{"formula": "hexagonal YBiCu2O4", "sg": "P-6m2", "case": "SL with (m, n) = (2, 2)", "xc": "r2SCAN meta-GGA", "energy at which optical absorption first reaches 10 per micrometre [eV]": 2.692, "spectral reflectance at 589 nm [%]": 20.95, "index of refraction at 589 nm": 2.687, "k at 589 nm": 0.045, "index of refraction at 193 nm": 1.794, "k at 193 nm": 1.341}
{"formula": "rhombohedral NiY2SiO6", "sg": "R-3", "xc": "PBEsol+SOC", "highest spin moment of any atom [μ_B]": 1.539, "maximum absolute local orbital moment [μ_B]": 0.136}
{"formula": "orthorhombic Sr2HfO4", "sg": "Pbam", "case": "(001)-plane biaxial strain: -3%", "xc": "N12-SX", "calculated minimum vertical band gap [eV]": 5.214}
{"formula": "monoclinic ordered LaYTe0.5Se1.5At2", "sg": "Cm", "xc": "r²SCAN+D3(BJ)", "hole effective mass m_h* harmonically averaged over directions [m₀]": 0.618, "max. Γ phonon freq. (computed cell) [cm^-1]": 189.7, "enthalpy of mixing ΔH_mix from the Cm end members La4TeSe3At4 and Y4TeSe3At4 [meV atom⁻¹]": 10.71}
{"formula": "Ag2In2STe3", "sg": "C2", "case": "at 1.5 GPa", "xc": "sX-LDA", "calculated minimum vertical band gap [eV]": 0.986}
{"formula": "trigonal Hf2ZrCN2", "sg": "P3m1", "case": "uniaxially strained by -1.5% along [11-20]", "xc": "r2SCAN meta-GGA", "a-axis lattice constant [Å]": 3.243, "lattice parameter c [Å]": 7.976, "D_calc [g cm⁻³]": 11.26, "mean nearest-neighbor separation [Å]": 2.248, "shortest Zr–X distance (X in the first shell) [Å]": 2.297, "maximum distance from Zr to its first-shell neighbors [Å]": 2.376}
{"formula": "LaZn5P", "sg": "P4/mmm", "xc": "r2SCAN meta-GGA", "density of states within about 0.2 eV of the Fermi energy [states/eV per atom]": 0.560}
{"formula": "hexagonal Ca2SrCl6", "sg": "P-62m", "xc": "r²SCAN+SOC", "electron effective mass m* [m₀]": 0.75}
{"formula": "tetragonal TiWAl", "sg": "I4mm", "xc": "RPA@r²SCAN", "ΔH_f [eV per atom]": -0.10}
{"formula": "monoclinic Ag3TlBi2O6", "sg": "C2/m", "xc": "r²SCAN+D4", "hole effective mass m_h* harmonically averaged over directions [m₀]": 1.640}
{"formula": "rhombohedral cadmium cyanamide (CdCN2)", "sg": "R-3m", "case": "(0001)-plane biaxial strain: -0.5%", "xc": "PET-MAD-S 1.6 (machine-learned potential)", "volume per atom [Å3/atom]": 13.1, "experiment": "unstrained CdCN2 (R-3m): volume 13.10 Å³/atom (diffraction)"}
{"formula": "CsRbO2", "sg": "Imm2", "xc": "GGA-PBEsol", "lowest zone-centre optic mode frequency (negative when imaginary) [cm^-1]": 78.86, "average electronic part of the relative permittivity": 3.039, "directionally averaged long-wavelength refractive index": 1.743}
{"formula": "MgZrRhCu", "sg": "F-43m", "xc": "PET-OMat-S (machine-learned potential)", "aggregate compressional wave velocity V_P [km s⁻¹]": 4.839, "S-wave velocity of the polycrystalline material [km s⁻¹]": 2.246, "Debye temperature (elastic) [K]": 295.8}
{"formula": "monoclinic Ba2SrTeS2", "sg": "Cm", "xc": "PET-OMat-S (machine-learned potential)", "bulk modulus B_0 [GPa]": 36}
{"formula": "tetragonal ZrOTe", "sg": "P4/nmm", "xc": "r2SCAN meta-GGA", "volume per atom [Å3/atom]": 20.7}
{"formula": "rhombohedral Mg2AlB6", "sg": "R-3m", "xc": "PET-OMAD-S (machine-learned potential)", "volume per atom [Å3/atom]": 9.0}
{"formula": "orthorhombic ordered Ga0.25Al0.75P0.5As0.5", "sg": "Amm2", "case": "at a pressure of 6 GPa", "xc": "r2SCAN meta-GGA", "calculated minimum vertical band gap [eV]": 1.700}
{"formula": "tetragonal W3Si4", "sg": "I4/mmm", "case": "+3.38% shear deformation between [110] and [001]", "xc": "PET-OMat-S (machine-learned potential)", "remark": "without LO-TO splitting", "highest optical phonon frequency at Γ [cm^-1]": 417}
{"formula": "cubic LiNbRhGa", "sg": "F-43m", "xc": "r2SCAN meta-GGA", "calculated minimum vertical band gap [eV]": 1.178}
{"formula": "hexagonal Ti2InC", "sg": "P6_3/mmc", "case": "(10-10)-plane biaxial strain: +2.4%", "xc": "GGA-PBEsol", "electron-phonon resistivity at 300 K [uOhm cm]": 13.3, "experiment": "unstrained Ti2InC (P63/mmc): resistivity 20 μΩ cm (polycrystal, 295 K)"}
{"formula": "triclinic ordered NaCd0.5Zn1.5Al0.5Ga0.5S4", "sg": "P1", "xc": "GGA-PBEsol", "hole effective mass m_h* harmonically averaged over directions [m₀]": 0.600, "Voigt–Reuss–Hill shear modulus [GPa]": 19.20, "Hill-averaged Young's modulus [GPa]": 51.85, "Hill-averaged Poisson ratio": 0.350, "aggregate compressional wave velocity V_P [km s⁻¹]": 4.959}
{"formula": "tetragonal ordered Si0.5Ge0.5", "sg": "P-4m2", "case": "uniaxially strained by +3% along [100]", "xc": "r2SCAN meta-GGA", "volume per atom [Å3/atom]": 21.7}
{"formula": "tetragonal PtPd5As", "sg": "P4/mmm", "xc": "GGA-PBEsol", "lowest zone-centre optic mode frequency (negative when imaginary) [cm^-1]": 90.80, "basal-plane resistivity due to electron-phonon scattering at 300 K [uOhm cm]": 9.911, "e-ph resistivity at 300 K (I ∥ c) [uOhm cm]": 16.69, "electron-phonon coupling strength λ": 0.212, "300 K electron mean free path [nm]": 11.09}
{"formula": "tetragonal AgCuMgSiSe4", "sg": "I-4", "xc": "AM05", "volume per atom [Å3/atom]": 23.2}